Simulation summary

## CaInSiH (space group P3m1)
DFT (PBEsol) results
computed lowest direct bandgap: 1.119 eV

## Ag2CaCl4 (space group C2/m)
vdW-DF3-opt2 results
computed lowest direct bandgap: 2.312 eV

## smithsonite (ZnCO3) (space group R-3c), at 4.5 GPa
r2SCAN meta-GGA results
computed lowest direct bandgap: 5.383 eV

## PdTl2F6 (space group Fm-3m), -2.25% uniaxial strain along [110]
HSE03 results
computed lowest direct bandgap: 2.682 eV

## gallium(II) telluride (space group R-3m), on the lattice of GaSe
HSE06+D3 results
computed lowest direct bandgap: 2.777 eV
expt.: GaTe (P63/mmc): smallest direct gap 1.45 eV (film, optical transmission)

## K5H4F (space group R-3m)
DFT-LDA results
computed lowest direct bandgap: 3.298 eV

## RbNa2SbSeS3 (space group Cm), on the lattice of CsNa2SbSeS3
evGW@r²SCAN results
computed lowest direct bandgap: 4.862 eV

## Ca2LaBiO6 (space group R-3)
AM05 results
computed lowest direct bandgap: 1.852 eV

## ordered Al1.5Ga0.5O3 (space group Pc)
HSE06 hybrid DFT results
computed lowest direct bandgap: 6.382 eV
expt.: Al1.5Ga0.5O3 (alloy, R-3c): band gap 7.88 eV (film, XPS energy-loss onset)

## MgHg2ZnTe4 (space group P3m1), on the lattice of CdHg2ZnTe4
GW (G₀W₀@HSE06) results
computed lowest direct bandgap: 0.988 eV

## wurtz-stannite Cu2CdSiS4, +1.5% uniaxial strain along [010]
HSE06 hybrid DFT results
computed lowest direct bandgap: 2.355 eV
expt.: unstrained Cu2CdSiS4 (orthorhombic, Pmn21): band gap 2.45 eV

## Ba3As2O8 (space group R-3m), on the lattice of Ba3Ta2O8
HLE17 results
computed lowest direct bandgap: 4.880 eV